First-principles data

With PBE+D3(BJ), we obtain for WMoS2Se2 [P-6m2] (+1.5% biaxial strain in the (0001) plane) a strain energy per atom of 6.174 meV atom⁻¹ and a direction-averaged in-plane stress σ_ip (positive for tension) of 3.679 GPa. Calculations on Sc2AlN3 [Immm] with HSE06 yield a computed minimum direct band gap of 2.879 eV. With PBEsol, we obtain for SnSi3O8 [P2/m] (uniaxially strained by -1.5% along [001]) a largest Sn–ligand distance in the first coordination shell of 2.066 Å and an average lateral strain of 0.510 %. With HSE03, we obtain for ScPb2TaO6 [Amm2] (-2% biaxial strain in the (001) plane) a computed minimum direct band gap of 3.699 eV. Calculations on LiFeP [P4/nmm] (uniaxially strained by +3% along [001]) with rSCAN yield a mean density of states in a window of roughly ±0.2 eV centred on E_F of 0.492 states/eV per atom. Calculations on ScNbN2Cl2 [P-6m2] with MACE-MPA-0 (machine-learned potential) yield a lowest zone-center optical phonon frequency (negative if imaginary) of 24.62 cm⁻¹. Calculations on NaCl-type SrO (P = 6 GPa) with GW (G₀W₀@PBE) yield a computed minimum direct band gap of 4.995 eV. In the lab, SrO (Fm-3m) shows a smallest direct gap of 5.79 eV (at X, at an unstated temperature, by optical measurements, on a single crystal). With PET-OMAD-S (machine-learned potential), we obtain for InGa2Al3N6 [Cm] (uniaxially strained by +0.5% along [001]) a strain energy per atom of 0.256 meV atom⁻¹ and a tension-positive uniaxial stress of 1.457 GPa. With r2SCAN+rVV10, we obtain for NiN6H12O4 [C2/m] (uniaxially strained by +1.2% along [010]) a net magnetization of 0.09 μB per atom. Calculations on wurtzite ZnO [P63mc] with LDA (remark: without LO-TO splitting) yield a top zone-centre optical mode of 550 cm⁻¹. In experiments on it, the highest zone-centre phonon is 552 cm⁻¹ (the silent B1 mode, at 10 K, by inelastic neutron scattering, on a single crystal). Calculations on VSiC2 [P6_3mc] with PBEsol yield an average volume per atom of 10.8 Å^3/atom. With WC, we obtain for Fe2CoNi2 [I4mm] a net magnetization of 1.55 μB per atom.